Calculated properties

NbV$_{3}$O$_{10}$ (Pm, monoclinic); r2SCAN+rVV10; theoretical electronic band gap 1.7 eV
Ba6Au3As2P (Immm); DD-RSH-CAM; theoretical electronic band gap 0.8 eV
CoCu$_{3}$ (010) surface (C2/m, monoclinic), 6.1 Å thin film; WC; theoretical electronic band gap 0.0 eV
CaNbO$_{3}$ (11$\bar{2}$0) surface (R3c, rhombohedral), 8.3 Å thin film; DFT (r2SCAN); theoretical electronic band gap 0.0 eV
Pd$_{7}$Cu$_{2}$ (C2/m, monoclinic); hybrid DFT (HSE06); theoretical electronic band gap 0.0 eV
ordered GaP$_{0.6}$As$_{0.4}$ (100) surface (Imm2, orthorhombic), 7.8 Å thin film; DFT (r2SCAN); theoretical electronic band gap 1.4 eV [experiment: bulk GaP0.6As0.4 (alloy, F-43m): band gap = 2.1 eV (300 K)]
Ag2TbSi2 (I4/mmm); hybrid DFT (HSE06); theoretical electronic band gap 0.0 eV
ScHfRhZn (P4mm), (110) surface, 9.1 Å film; hybrid DFT (HSE06); theoretical electronic band gap 0.0 eV
TiSb (P2$_{1}$3, cubic); HSE12s; theoretical electronic band gap 0.0 eV
LaPtPdAl$_{2}$ (P4/nmm, tetragonal); HSE12s; theoretical electronic band gap 0.0 eV
LuPtP (11$\bar{2}$0) surface (P$\bar{6}$m2, hexagonal), 10.1 Å thin film; HSE12s+SOC; theoretical electronic band gap 0.0 eV
NaLiTe (100) surface (P4/nmm, tetragonal), 6.7 Å thin film; r2SCAN+rVV10; theoretical electronic band gap 2.1 eV